r2SCAN+U run on NH5VSe2O7 (P21/m) (remark: has imaginary modes; without LO-TO splitting) finished: top zone-centre optical mode = 3442 cm^-1
r²SCAN run on VGe2 (P6222, hexagonal) (remark: without LO-TO splitting) finished: top zone-centre optical mode = 281 cm^-1
r²SCAN run on enargite-type Cu3PS4 (remark: without LO-TO splitting) finished: top zone-centre optical mode = 496 cm^-1; vs expt.: highest zone-centre phonon = 539 cm⁻¹ (298 K, A' mode, IR and Raman)
PBEsol+U run on AgRu2(P2O7)2 (P-1) (remark: without LO-TO splitting) finished: top zone-centre optical mode = 1173 cm^-1
r2SCAN+rVV10 run on C16H10CdN6S2 (P-1) (remark: without LO-TO splitting) finished: top zone-centre optical mode = 3206 cm^-1
r2SCAN+U run on CaZnFe(AsO4)2(O2) (P-1, triclinic) (remark: without LO-TO splitting) finished: top zone-centre optical mode = 1186 cm^-1
r2SCAN+rVV10 run on Cs2LiPuI6 (C2/m, monoclinic) (remark: without LO-TO splitting) finished: top zone-centre optical mode = 269 cm^-1
r²SCAN run on SrMg2MoN4 (Pmn21, orthorhombic) (remark: without LO-TO splitting) finished: top zone-centre optical mode = 896 cm^-1
r²SCAN run on Ti2ZnN MAX phase (remark: without LO-TO splitting) finished: top zone-centre optical mode = 612 cm^-1
r2SCAN+U run on Mg6NiO8 (Fm-3m, cubic) (remark: without LO-TO splitting) finished: top zone-centre optical mode = 592 cm^-1
r²SCAN run on Tl3AsO4 (P63, hexagonal) (remark: without LO-TO splitting) finished: top zone-centre optical mode = 797 cm^-1
r2SCAN+U run on NaMnF4 (P21/c, monoclinic) (remark: without LO-TO splitting) finished: top zone-centre optical mode = 617 cm^-1
r2SCAN+U run on CuNi2TeO6 (P1, triclinic) (remark: without LO-TO splitting) finished: top zone-centre optical mode = 689 cm^-1
r2SCAN+rVV10 run on InAlSeS2 (Cmc21, orthorhombic) (remark: without LO-TO splitting) finished: top zone-centre optical mode = 481 cm^-1
r2SCAN+rVV10 run on rock salt KI (remark: without LO-TO splitting) finished: top zone-centre optical mode = 110 cm^-1; vs expt.: KI (Fm-3m): highest zone-centre phonon = 101 cm⁻¹ (film, far-infrared transmission)
r²SCAN run on BiGaRuO6 (P42nm, tetragonal) (remark: without LO-TO splitting) finished: top zone-centre optical mode = 729 cm^-1